[HSE06 hybrid DFT] In1 O1 Sn3 in Pm-3m, No. 221, (001) biaxial strain, ε = -1%: calculated band gap = 0.00 eV
[HSE06 hybrid DFT] Cs2 Pd3 Se4 in Fmmm, No. 69: calculated band gap = 1.89 eV
[DFT (PBEsol)] Mn2AgAl3 in P4/mmm: calculated band gap = 0.00 eV
[HSE06 hybrid DFT] TiBC in P63/mmc: calculated band gap = 0.00 eV
[DFT-LDA] F3 K1 Li2 in Immm, No. 71, (010) biaxial strain, ε = +0.8%: calculated band gap = 6.85 eV
[GW (G0W0 from r²SCAN)] I6 Pb2 Zn1 in P-31m, No. 162, using the Pb2CdI6 cell parameters: calculated band gap = 3.61 eV
[MS2] strontium telluride in Pm-3m, No. 221, using the BaTe cell parameters: calculated band gap = 0.92 eV [lab value: unstrained SrTe (Fm-3m): smallest direct gap = 3.6 eV (optical spectroscopy)]
[HSE06+D3(BJ)] Bi1 In2 Sb1 Te6 in Cm, No. 8, [100], [010] shear strain component = +6.75%: calculated band gap = 0.00 eV